First-principles data

Crystal; Case; Functional; Average volume per atom [Å³ per atom]; experiment
D022 NbGa3; +0.8% [001] uniaxial strain; PET-OMat-S (machine-learned potential); 16.2; unstrained NbGa3 (I4/mmm): volume = 15.69 Å³/atom (diffraction)